Computed values

formula  symmetry  system  method  remark  result  lab value
Al3NPAs  P3m1  (11-20) surface, 7.3 Å film  WC  doubtful: it includes the strain energy of another functional's geometry  E_surf 0.42 J m⁻²  -
CoIrSi₂  No. 31  -  LDA  -  ΔHf -0.67 eV/atom  -
Pt3Se4Te2  P3m1  -  PBE+D3(BJ)  -  ΔHf -0.37 eV/atom  -
ordered AlAs₀.₅Sb₀.₅  No. 160  -  TPSS  -  calculated band gap 0.63 eV  -
Mg₅Al₂  No. 12  -  LDA  doubtful: it includes the strain energy of another functional's geometry  ΔHf 0.05 eV/atom  -
ZnIn₆GeN₈  No. 156  neutral missing N atom (site 3 of 4), simulation box of 32 atoms  PBE  -  avg. 1NN radial relaxation around the defect (+ outward, − inward) -0.017 angstrom; largest host-atom relaxation distance 0.247 angstrom  -
Hf4Zr2AlGa  Pmm2  -  PET-OMat-S (machine-learned potential)  -  cell volume per atom 21.0 Å³/atom  -
MoSiC₂  No. 156  -  r2SCAN  -  cell volume per atom 11.6 Å³/atom  -
HfZrSi₂O₈  No. 82  substitutional P on the O site (site 1 of 2), on 1 of 16 sublattice sites  r2SCAN  -  calculated maximum gap around the Fermi energy 1.230 eV; calculated highest occupied to lowest unoccupied eigenvalue gap 1.084 eV  -
MgCdZnO3  Cm  neutral O vacancy (next to 2 Cd, 1 Mg and 1 Zn), 36-atom cell  r2SCAN  -  avg. 1NN radial relaxation around the defect (+ outward, − inward) -0.123 angstrom; largest host-atom relaxation distance 0.356 angstrom  -
InGaAlAs₃  No. 156  neutral missing As atom (next to 3 Al and 1 In), simulation box of 24 atoms  HSE06  doubtful  total spin magnetic moment of the cell 0.500 Bohr magnetons; largest atomic spin magnetic moment 0.032 Bohr magnetons  -
BiSbSe₂Te  No. 160  sheet, 1 ML  HSE06  -  calculated direct band gap 1.557 eV  bulk BiSbSe2Te (tetradymite solid solution, R-3m): band gap 0.3 eV (77 K, scanning tunneling spectroscopy)
Co₂NiSi₆(100) surface  No. 71  t_film = 7.6 Å  vdW-DF-cx  -  electronic density of states near the Fermi level (within about 0.2 eV) 0.545 states/eV per atom  -
C  Fd-3m  (111) surface, 12.3 Å film, hydrogen-capped  LDA  -  electron affinity 0.98 eV  -
HfZrGe₂O₈  No. 119  -  HSE06  -  calculated band gap 5.82 eV  -
PtAsBr  No. 156  sheet, thickness of 3 layers  PBE  doubtful: the smearing may have much effect on the result  ionisation energy 5.40 eV  -
Al6PAs5  Cm  neutral As vacancy (site 3 of 5), 24-atom cell, from the pure elements  LDA  -  ΔEf 3.72 eV  -
2H-silicon carbide(101̄0) surface  No. 186  10.7 Å film with H-terminated surfaces  WC  doubtful: it includes the strain energy of another functional's geometry  surface energy referenced to the bulk and molecular H₂ 0.022 J m⁻²  -
Ag₂Al₅(112̄0) surface  No. 166  t_film = 4.3 Å  r2SCAN  doubtful: the cells may differ in a second way, such as a distortion that only some of them made, so their differences needn't come from the stated change  electronic density of states near the Fermi level (within about 0.2 eV) 0.315 states/eV per atom  -
Nb₄CN₄  No. 87  -  PET-OMat-S (machine-learned potential)  -  Hill shear modulus 109.2 GPa; E_Hill 281.4 GPa; c11 317.9 GPa; c12 97.31 GPa; c13 182.1 GPa; c33 573.1 GPa  -
HfWO₄  No. 47  -  r2SCAN  -  electronic density of states near the Fermi level (within about 0.4 eV) 0.472 states/eV per atom  -
scotlandite (lead sulfite)  -  (010) slab, t_film = 10.6 Å  PBEsol  -  mean nearest-neighbor separation 1.726 angstrom; distance between the top and bottom atomic planes of the slab 10.30 angstrom; shortest interatomic distance 1.501 angstrom  -
Cd₃ZnS₂Se₂  No. 160  neutral Zn antisite on the Cd site (site 1 of 3), 32-atom cell, chemical potentials of the pure elements  PBEsol  -  ΔEf -0.17 eV  -
ordered Mo₂.₅W₀.₅Re  No. 115  -  RPBE  -  calculated band gap 0.00 eV  -